First-principles data

r2SCAN gives LaCeCuO4 [Cmcm] (remark: doubtful: it includes the strain energy of another functional's geometry) a formation energy of -3.00 eV per atom.
LDA predicts that RhTeCl [C2/m] has a calculated smallest direct gap of 0.624 eV. In the lab, it shows a band gap of 0.7 eV (295 K, transmission EELS excitation onset).
r2SCAN gives a N substitutional on O (NO) (4-fold site) in RbCrS<sub>2</sub>O<sub>8</sub> [P-3] (1 out of 24) (remark: doubtful) a net spin moment of the cell of 8 μB.
PET-MAD-S 1.6 (machine-learned potential) predicts that the (001) surface of PoSe3 [Im-3m] (8.8 Å film) has a surface energy of 0.07 J/m².
vdW-DF2 predicts that a Co substitutional on Fe (CoFe) in Ru<sub>2</sub>FeAl [R-3m] (1 out of 8) has a density of states within about 0.4 eV of the Fermi level of 0.813 states/eV per atom, a spin polarisation near the Fermi level of 3.79 %, a net spin moment of the cell of 2.698 μB and a largest spin moment on one atom of 2.541 μB.
PBEsol gives Ag2Te2S [C2/m] a bulk modulus of 56 GPa.
PBEsol predicts that a neutral Cd-on-Zn antisite (site 2 of 2) in MgCdZn4O6 [P3] (36-atom cell, from the pure elements) has a formation energy of 1.30 eV.
LDA predicts that the (001) surface of Tl2Pd3Se4 [Fmmm] (12.0 Å film) has an electron affinity of 4.30 eV.
N12 predicts that Au<sub>5</sub>Cu [P-62m] has a density of states within about 0.4 eV of the Fermi level of 0.317 states/eV per atom.
HSE06 predicts that a (001) film of MnAl<sub>2</sub>Ge (about 8 Å thick, orientation given in the ordered crystal's axes, with indium in place of the outermost aluminum) (remark: doubtful) has a work function of 4.13 eV.
r2SCAN gives Mg<sub>3</sub>Ir<sub>2</sub>PtIn<sub>3</sub> [P-62m] a formation energy of -0.42 eV per atom.
HSE06 gives a Ba substitutional on K (BaK) in FrK<sub>2</sub>As [Fm-3m] (1 out of 16) (remark: doubtful: the k-mesh, or the interpolation on it, may be too coarse) a calculated widest gap near the Fermi level of 0.939 eV.
r2SCAN+D3(BJ) predicts that Hf<sub>4</sub>MoPd [P4/mmm] has a density of states within about 0.2 eV of the Fermi level of 1.186 states/eV per atom.
r2SCAN predicts that a Hf substitutional on Mo (HfMo) in ordered W<sub>0.5</sub>Mo<sub>0.5</sub>Si [P4mm] (1 out of 8) has a lattice constant a of 3.193 Å, a lattice constant c of 5.547 Å, a mean distance from the doped site to its 14 nearest neighbours of 2.870 Å and a change in volume per atom of 1.306 %.
LDA predicts that Sn3Sb6Te7Se5 [P1] (remark: doubtful: the gap is so narrow that the bands may be inverted) has a mean electron effective mass of 0.17 electron masses.
r2SCAN predicts that a neutral missing Al atom (VAl) in BiRu<sub>2</sub>AlO<sub>6</sub> [R3] (simulation box of 40 atoms) has a density of states within about 0.4 eV of the Fermi level of 0.355 states/eV per atom, a spin polarisation near the Fermi level of -70.71 %, a net spin moment of the cell of 11 μB and a largest spin moment on one atom of 0.987 μB.
r2SCAN predicts that Mg<sub>3</sub>Zr<sub>3</sub>Sc [Cmcm] has a density of 4.025 g/cm³, a mean distance to the nearest neighbour of 3.121 Å, a lattice constant a of 4.534 Å, a lattice constant b of 31.43 Å, a lattice constant c of 4.535 Å and a mean distance from Zr to its 12 nearest neighbours of 3.194 Å.
PBEsol predicts that ordered NiGe<sub>0.25</sub>Si<sub>0.75</sub> [Pmn2<sub>1</sub>] has a formation energy of -0.53 eV per atom.
LDA gives the (001) facet of ScAgTe<sub>2</sub> [P-42<sub>1</sub>m] (13.7-Å-thick slab) an ionization potential of 5.31 eV.
r2SCAN predicts that a sheet of Mn<sub>2</sub>NiO<sub>8</sub> [P-3] (2 layers thick) has a largest spin moment on one atom of 1.495 μB.
PBEsol gives TaV2W3 [P4/mmm] a lowest optical phonon at the zone centre (negative if imaginary) of 69.74 cm⁻¹.
MVS predicts that a neutral missing Si atom (VSi) (site 2 of 5) in Ge<sub>4</sub>Si<sub>5</sub>C<sub>3</sub> [P3m1] (simulation box of 48 atoms) has a density of states within about 0.4 eV of the Fermi level of 0.150 states/eV per atom.
revM11 gives delafossite silver indium oxide a calculated widest gap near the Fermi level of 7.280 eV and a calculated gap between filled and empty levels of 7.280 eV. Measurements on AgInO2 (R-3m) find a band gap of 2.05 eV (3-layer polytype, powder, diffuse reflectance).
HSE06+D3(BJ) predicts that a neutral Hf-on-Zr antisite defect (HfZr) (next to 6 Se) in HfZrSe<sub>3</sub>Te [C2/m] (36-atom simulation cell, with respect to the elemental phases) (remark: doubtful: it includes the strain energy of another functional's geometry) has a formation energy of 0.07 eV.
BEEF-vdW predicts that an Au substitutional on Fe (AuFe) in L12-ordered Fe<sub>3</sub>Pt (1 out of 24) (remark: doubtful) has a net spin moment of the cell of 63.8 μB.
r2SCAN predicts that VPd<sub>9</sub>Al<sub>2</sub> [P4/mmm] has a lattice constant a of 3.866 Å and a lattice constant c of 11.58 Å.
PBEsol gives the (010) facet of Cs<sub>2</sub>TeO<sub>2</sub>F<sub>4</sub> [C2/m] (9.4-Å-thick slab) a surface energy of 0.22 J/m².
PBEsol gives CaY2Zn2 [P4/mbm] a bulk modulus of 48 GPa.
PBEsol+DMFT predicts that a Cr substitutional on Ni (CrNi) (site 1 of 2) in La438 [I4/mmm] (1 out of 6) has a largest lasting moment of a d shell in the paramagnet of 3.677 μB and a largest instantaneous moment of a d shell of 3.776 μB.
PET-OMAD-S (machine-learned potential) gives a neutral missing Nb atom (VNb) (site 3 of 6) in Nb<sub>14</sub>WPt [Cmmm] (32-atom simulation cell, with respect to the elemental phases) a formation energy of 2.93 eV.
r2SCAN+D4 gives a sheet of ordered Sb<sub>2</sub>S<sub>0.5</sub>Te<sub>2.5</sub> [Cm] (3 layers thick) a calculated band gap of 0.23 eV.
r2SCAN gives the neutral P self-interstitial (P<sub>i</sub>) in Ga<sub>6</sub>P<sub>2</sub>As<sub>3</sub>Sb [Pmm2] (24-atom simulation cell, with respect to the elemental phases) a formation energy of 3.22 eV.